First-principles data

With DFT (PBEsol), we obtain for Al3As2Sb (space group Imm2) ((001) biaxial strain, ε = +2%) a largest As–ligand distance in the first coordination shell of 2.505 Å and a strain along the (001) plane normal of -2.090 %.
With WC, we obtain for GeSiO4 (space group Cmmm) (+1.6% biaxial strain in the (001) plane) a calculated VBM–CBM gap of 2.48 eV.
Calculations on BaTeSe (space group Fmmm) (+1% biaxial strain in the (010) plane) with vdW-DF yield a calculated lowest direct bandgap of 1.004 eV.
Calculations on AgYCs2Cl6 (space group Fm-3m) with HSE06@PBE yield a calculated VBM–CBM gap of 5.48 eV.
With DFT (PBE), we obtain for VTiO4 (space group Pnc2) a density of electronic states g(E) within roughly 0.4 eV on either side of the Fermi level of 0.404 states/eV per atom, a spin polarization near the Fermi level of 97.35 % and a largest atomic spin magnetic moment of 1.087 Bohr magnetons.
Calculations on cubic AgCs2SbCl6 with DFT (PBE) yield a directional harmonic mean hole mass ⟨1/m_h*⟩⁻¹ of 0.440 m₀.
Calculations on Ti2ZrBa3O9 (space group Cmm2) with DFT (PBEsol) yield a largest Ba–ligand distance in the first coordination shell of 2.982 Å.
Calculations on Sr2NiTeO6 (space group I4/m) with DFT (PBE) yield a largest atomic spin magnetic moment of 1.695 Bohr magnetons.
Calculations on Al2YLaO6 (space group R32) (+2% [0001] uniaxial strain, lateral dimensions fixed) with r2SCAN meta-GGA yield an elastic strain energy of 4.895 meV atom⁻¹ and an axial stress under uniaxial loading (tensile positive) of 7.696 GPa.
With LDA (VWN), we obtain for TaReS3Te (space group P3m1) a density of electronic states g(E) within roughly 0.2 eV on either side of the Fermi level of 0.744 states/eV per atom.
Calculations on anatase-type ZrO2 (ε_biax = -3% in the (110) plane, all other strains zero) with PET-MAD-S 1.6+D3(BJ) (machine-learned potential) yield an elastic strain energy of 31.36 meV atom⁻¹ and a direction-averaged in-plane stress σ_ip (positive for tension) of -12.41 GPa.
Calculations on HfCoPt6 (space group P4/mmm) with r2SCAN meta-GGA yield a net magnetization of 0.00 μ_B/atom.
With revPBE, we obtain for ordered Zr0.75Ti0.25O2 (space group P-4m2) (7.5 GPa) a mean atomic volume of 10.9 Å3/atom.
Calculations on Sn2CSi5 (space group Cmm2) (under uniaxial strain of -1.5% in the [010] direction) with DFT (PBE) yield a calculated VBM–CBM gap of 0.00 eV.
With WC, we obtain for L10 PtFe (space group P4/mmm) ((001) biaxial strain, ε = -0.8%) a net magnetization of 1.59 μ_B/atom. In the lab, unstrained PtFe (P4/mmm) shows a net moment of 1.7 μB/atom.
With r2SCAN meta-GGA, we obtain for CrMo3N4 (space group P-3m1) (under uniaxial strain of +1.6% in the [1-100] direction) a mean atomic volume of 9.6 Å3/atom.
Calculations on antifluorite K2Se (space group Fm-3m) with DFT (PBEsol) (remark: without LO-TO splitting) yield a highest optical phonon frequency at Γ of 122 cm⁻¹.
With HSE06@PBE, we obtain for TaNbO5 (space group Pmm2) (-3% uniaxial strain along [001]) a calculated VBM–CBM gap of 3.65 eV.
Calculations on Ga2Ni9Nb (space group P4/mmm) ((001) biaxial strain, ε = +2%) with DFT (PBE) (remark: doubtful: the average over energy may be far from the value at the Fermi level itself, and can even change the other way) yield a density of electronic states g(E) within roughly 0.4 eV on either side of the Fermi level of 0.550 states/eV per atom.
With DFT (PBEsol), we obtain for AuSbS2 (space group C2/m) (at 4 GPa) (remark: doubtful) a mean atomic volume of 19.4 Å3/atom.
With PBE+D3(BJ), we obtain for WS2 (space group P63/mmc) ((0001) biaxial strain, ε = +2.4%) a min. optical phonon freq. at Γ (imag. as negative) of 27.81 cm⁻¹.
With DFT-LDA, we obtain for ordered NbSSe0.5Te0.5 (space group P3m1) an enthalpy of formation of -0.91 eV atom⁻¹.
Calculations on TiSnSrBaO6 (space group Pmm2) with HSEsol yield a calculated lowest direct bandgap of 4.735 eV.
With revPBE, we obtain for HfZrCN (space group R3m) a density of electronic states g(E) within roughly 0.2 eV on either side of the Fermi level of 0.246 states/eV per atom.
With r2SCAN+rVV10, we obtain for HfFe2SrO6 (space group P4/mmm) a net magnetization of 0.72 μ_B/atom.
With DFT (PBEsol), we obtain for Cd3HgSTe3 (space group Pm) (+0.5% biaxial strain in the (100) plane) an a of 7.291 Å, a lattice constant b of 4.488 Å, a cell parameter along the c axis of 7.768 Å, a D_calc of 6.223 g/cm3, an average nearest-neighbor distance ⟨d_NN⟩ of 2.668 Å and a shortest bond length from S to its first coordination sphere of 2.523 Å.
Calculations on ordered RuCl1.5Br1.5 (space group Pm) (ε_biax = +1% in the (001) plane, all other strains zero) with DFT (PBE) yield a calculated VBM–CBM gap of 0.00 eV.
With PBE+D3(BJ), we obtain for 1T-VCl2 (space group P-3m1) (remark: not the ground state) a G_Hill of 15.47 GPa, a VRH Young's modulus of 39.15 GPa, a single-crystal elastic constant C11 of 82.70 GPa, a single-crystal elastic constant C12 of 22.70 GPa, a single-crystal elastic constant C13 of 12.53 GPa and a single-crystal elastic constant C33 of 27.84 GPa.
Calculations on hcp Re (space group P63/mmc) with DFT (PBEsol) (remark: doubtful) yield a mean Fermi speed of 5.160 10⁵ m/s.
With DFT (PBEsol), we obtain for NbW3S8 (space group Pmm2) (remark: doubtful) a density of electronic states g(E) within roughly 0.4 eV on either side of the Fermi level of 0.230 states/eV per atom.
With PBE+U, we obtain for VTaSe5 (space group Pm) (remark: doubtful) an electron band mass of 2.11 m₀.
Calculations on Mn2PBr (space group R-3m) (fixed Mn2PCl cell) with DFT (PBEsol) yield a largest atomic spin magnetic moment of 3.515 Bohr magnetons.